Simulation summary

According to r²SCAN, Ho2NiIn (P4/mmm) has a formation energy from the elements of -0.51 eV atom⁻¹.
According to r²SCAN, HfCrCo (Amm2) has a formation energy from the elements of -0.08 eV atom⁻¹.
According to r²SCAN, NiPt2Zn (Cmmm) has a formation energy from the elements of -0.38 eV atom⁻¹.
According to HSE06, Ag2MoO4 (Fd-3m) has a formation energy from the elements of -1.18 eV atom⁻¹. Experimentally, it has a formation enthalpy of -840.9 kJ/mol.